Calculated properties

crystal; space group; theory; V/N [A^3/atom]; expt.
MoTiSi4; Cmmm; r²SCAN; 13.7; -
ScPt2FeO6; Cccm; r²SCAN+U; 11.3; -
MgP8N14; Cmcm; HSE06; 10.7; -
Ti2ZrO3; P-62m; r²SCAN+U; 11.2; -
PtTaN2; P63/mmc; r²SCAN; 12.7; -
ZnGe5As2; P-4m2; HSE06; 22.9; -
Mg4Ni6Ge2O12(AsO4); Cm; r²SCAN; 9.9; -
Ti4Sr3BaO12; P4/mmm; r²SCAN+rVV10; 12.0; -
A15 W3Si; -; r²SCAN; 14.8; -
YTe2; P4/nmm; r²SCAN; 29.4; -
Ta3TiB8; P6/mmm; r²SCAN; 9.0; -
LuYGaSbO7; C2/c; r²SCAN; 12.1; -
ordered ZnTe0.8S0.2; Imm2; r²SCAN+rVV10; 26.2; -
Li3Zr2TiRh3Sn2Ge; I-4m2; r²SCAN+rVV10; 15.6; -
InNb3N; Pm-3m; GGA-PBEsol; 15.6; -
Zr3Co; Pnma; r²SCAN; 20.1; Zr3Co (Cmcm): volume = 19.83 Å³/atom (diffraction)
Nb2CaCN2; P-3m1; r²SCAN; 11.8; -
ZnCdGe2P4; I-4; r²SCAN; 21.2; -
Sn3TeSe2; Pnma; r²SCAN+rVV10; 28.9; -
BaWC2; Pnma; r²SCAN; 19.8; -
Ti5Li3N8; R-3m; r²SCAN; 9.3; -
CuLi2H3; Immm; r²SCAN; 8.3; -
Ti12Bi10O39; P1; r²SCANh; 13.4; -
SnAl4Ga2LiAs7; R3m; r²SCAN; 23.4; -
Mg2CoH6; P63mc; r²SCAN; 7.3; -
gallium(II) sulfide; Pnma; r²SCAN; 22.6; GaS (P63/mmc): volume = 21.57 Å³/atom (diffraction)
AlSi2C2N; R3m; r²SCAN; 10.4; -
trivanadium heptoxide; Pmm2; r²SCAN+U+rVV10; 11.9; -
Nb2O3F3; I2_13; GGA-PBEsol; 15.5; -
Mg2Sr2Sb3; C2/m; r²SCAN+rVV10; 31.1; -
Ti7TaC8; Fm-3m; r²SCAN; 10.3; -
Pd4Sr5S; P-4m2; r²SCAN; 27.6; -